First-principles data

C₄SiTa₂Ti (space group P3m1, trigonal) (under biaxial strain of +2% in the (101̄0) plane) was studied in r²SCAN+SOC, where its atomic volume equals 13.1 Å3/atom. Within N12, Bi₂O₂S (space group Pnnm, orthorhombic) is found to have an atomic volume of 17.4 Å3/atom. YSn2 (space group I41/amd) was studied in GAM (remark: doubtful: it relaxed to a cell whose proportions differ from the given one's by over 8%), where its E_form equals -0.09 eV atom⁻¹. Measurements on YSn2 (Cmcm) find a formation enthalpy of -195 kJ/mol (give or take 0.043, at room temperature, by calorimetry). Within HSE06+D3, As₄Te₅ (space group P2₁/m, monoclinic) (at p = 0.5 GPa) is found to have a calculated smallest direct gap of 1.422 eV. Within r²SCAN, CdHfNi₄ (space group F4̄3m, cubic) is found to have a bulk modulus B0 of 186 GPa. Within HSE, Al₂Ga₂N₅Sc (space group I4̄m2, tetragonal) (under biaxial strain of -1% in the (001) plane) is found to have an atomic volume of 11.4 Å3/atom. Within PET-OMat-S (machine-learned potential), Cu₅Ni₇ (space group P3m1, trigonal) is found to have a VRH shear modulus G of 69.88 GPa, a Hill Young's modulus EH of 185.6 GPa, a second-order elastic constant C11 of 294.0 GPa, a second-order elastic constant C12 of 143.3 GPa, a second-order elastic constant C13 of 106.0 GPa and a second-order elastic constant C33 of 322.3 GPa. Within GGA-PBEsol, Mg₃Pb₂S₄Se (space group R3m, rhombohedral) is found to have a CBM effective mass of 0.71 m₀. ScTaMoIr (space group F-43m) (on the lattice of TiTaMoIr) was studied in GGA-PBEsol, where its bulk modulus B0 equals 260 GPa. Pt7Pb (space group Fm-3m) (-2% biaxial strain in the (110) plane) was studied in r²SCAN, where its atomic volume equals 16.2 Å3/atom. Ni₂Pt₇ (space group P3̄1m, trigonal) (AFM, alternating (0001) planes) was studied in GGA-PBEsol, where its atomic volume equals 14.2 Å3/atom. RhTi (space group P4/mmm, tetragonal) (uniaxial strain ε = +1.5% along [001]) was studied in rSCAN, where its calculated energy gap equals 0.00 eV. Experiment gives unstrained RhTi (phase not stated) a band gap of 0 eV (a metal, no gap). AuCs₂H₅ (space group I4mm, tetragonal) was studied in HSE03, where its calculated smallest direct gap equals 2.135 eV and its mh* (harmonic average over directions) equals 1.475 m₀. Within mBEEF, Ge₂Ir₂Ru₅Si₂ (space group P3m1, trigonal) (remark: doubtful: it includes the strain energy of another functional's geometry) is found to have an E_form of -0.14 eV atom⁻¹. Ge₆HfNi₆ (space group P6/mmm, hexagonal) was studied in GGA-PBEsol, where its atomic volume equals 13.1 Å3/atom. PbGe2SSe2 (space group Imm2) was studied in r²SCANh, where its calculated smallest direct gap equals 0.859 eV and its median of the optical transition energies equals 3.259 eV. Within HSE, P₄PdSn₃ (space group Fmm2, orthorhombic) is found to have a DOS within ~0.4 eV of EF of 0.058 states/eV per atom. Within PBEsol+U, MnSnTe₄Tl₂ (space group I4̄2m, tetragonal) is found to have a largest atomic spin magnetic moment of 4.565 μB. AlCo₃Rh₃Ta (space group Amm2, orthorhombic) was studied in MACE-MPA-0 (machine-learned potential), where its bulk modulus B0 equals 213 GPa. InMgRu (space group Amm2, orthorhombic) (under biaxial strain of -3.6% in the (001) plane) was studied in HSE, where its energy difference ΔE with respect to the unstrained lattice equals 36.82 meV/atom and its mean in-plane stress σ∥ (positive = tensile) equals -10.07 GPa. Cd₂Mg₃Te₆Zn (space group P4̄m2, tetragonal) was studied in r²SCAN, where its mh* (harmonic average over directions) equals 0.343 m₀. Within PET-OMat-S+D3(BJ) (machine-learned potential), GeSe₂ (space group Fdd2, orthorhombic) (under biaxial strain of +1.2% in the (100) plane) is found to have an energy difference ΔE with respect to the unstrained lattice of 0.889 meV/atom and a mean in-plane stress σ∥ (positive = tensile) of 0.396 GPa. Within DFT-LDA, Au₄Sc₄SeTe₇ (space group R3m, rhombohedral) (remark: doubtful: it includes the strain energy of another functional's geometry) is found to have an E_form of -0.53 eV atom⁻¹. Within GGA-PBEsol, Cu₂S₅Sr₂U (space group C2/m, monoclinic) (uniaxial strain ε = +3% along [001]) is found to have a magnetization M of 0.20 μB per atom. Within mBJ, GePdS (space group Pca2₁, orthorhombic) ((010) in-plane biaxial strain of +1.5%, no out-of-plane cell relaxation) is found to have a median of the optical transition energies of 2.270 eV. Within optB88-vdW, CoCuTi₂ (space group P4/mmm, tetragonal) is found to have a magnetization M of 0.11 μB per atom. rutile O₂W (space group P4₂/mnm, tetragonal) (under biaxial strain of -0.5% in the (100) plane) was studied in GGA-PBEsol, where its DOS within ~0.2 eV of EF equals 0.283 states/eV per atom, its energy difference ΔE with respect to the unstrained lattice equals 0.710 meV/atom and its mean in-plane stress σ∥ (positive = tensile) equals -1.910 GPa. CaCuRuSi₂ (space group I4̄m2, tetragonal) was studied in GGA-PBEsol, where its E_form equals -0.54 eV atom⁻¹. C10H18Br2N4S2Sn (space group P-1) was studied in r²SCAN+D3(BJ), where its longest C–X distance (X = first-shell neighbor) equals 1.349 Å. RuTi₃ (space group Fm3̄m, cubic) was studied in r²SCAN, where its E_form equals -0.37 eV atom⁻¹. Ba₂CaOP₂Sr (space group Cmme, orthorhombic) was studied in HSE, where its E_form equals -1.72 eV atom⁻¹. Within EAM (force field), AgCo₂Cu (space group Cm, monoclinic) is found to have a shear sound speed (polycrystalline) of 2.113 km/s and a θD from elastic constants of 300.4 K.